At the HSE level, a 2D sheet of Zr2TiS6 shows an ionization energy of 6.92 eV. At the GAM level, the (10-10) surface of BaTaSe3 (P63/mmc) (12.3 Å thick layer) shows a theoretical band gap Eg of 0.00 eV. According to HSE, a Cl dopant on a Te site (Cl(Te)) (site 2 of 4) in Cd3Hg3S2Te4 (Pm) (substituted fraction x = 1/8) (remark: doubtful: it includes the strain energy of another functional's geometry) has a substitution energy of -0.12 eV. At the r²SCAN level, Mg2Ir3Zn3 (Amm2) shows an electronic DOS in a window of about ±0.4 eV centered on the Fermi energy of 0.498 states/eV per atom. In experiments on MnAl2O4 (Fd-3m), the shear modulus is 88.7 GPa (single crystal, Brillouin scattering), the C11 is 271.3 GPa (single crystal, Brillouin scattering), the C44 is 124.9 GPa (single crystal, Brillouin scattering) and the ordered moment is 3.91 μB (cubic, for Mn, 4.2 K). At the r²SCAN level, MnAl2O4 spinel (Fd-3m) (remark: not the ground state) shows a Hill shear modulus of 84.48 GPa, a VRH-averaged elastic modulus E of 222.6 GPa, a c11 of 275.4 GPa, a c44 of 113.8 GPa, a maximum atom-resolved spin moment of 4.460 Bohr magnetons and a transverse wave speed cT in a polycrystalline solid of 4.500 km/s. At the r2SCAN+SOC level, a neutral B interstitial in SrAg3Se3 (R-3) (28-atom cell) shows an electronic DOS in a window of about ±0.4 eV centered on the Fermi energy of 0.303 states/eV per atom. At the r²SCAN level, Mg5RhHg (C2/m) shows an electronic DOS in a window of about ±0.4 eV centered on the Fermi energy of 0.412 states/eV per atom. According to r2SCAN+rVV10+SOC, the (0001) surface of Ir3Al4 (R-3m) (6.7 Å thick layer) has an electronic DOS in a window of about ±0.2 eV centered on the Fermi energy of 0.403 states/eV per atom. At the HISS level, the (001) surface of MnNi5Zn6 (Immm) (11.3 Å thick layer) (remark: doubtful: it includes the strain energy of another functional's geometry) shows a surface energy σ of 1.65 J/m². At the HSE level, an Al dopant on an In site (Al(In)) (12-fold site) in Sc3Rh2In4 (P-6) (substituted fraction x = 1/12) shows an electronic DOS in a window of about ±0.4 eV centered on the Fermi energy of 0.406 states/eV per atom. At the DFT-LDA level, a Nb dopant on a Rh site (Nb(Rh)) in WRh3 (P63/mmc) (substituted fraction x = 1/18) shows an electronic DOS in a window of about ±0.4 eV centered on the Fermi energy of 0.763 states/eV per atom. At the SevenNet-0 (machine-learned potential) level, CaAlSi (I41md) (remark: without LO-TO splitting) shows a maximum zone-center phonon frequency (no LO-TO splitting) of 318 cm^-1.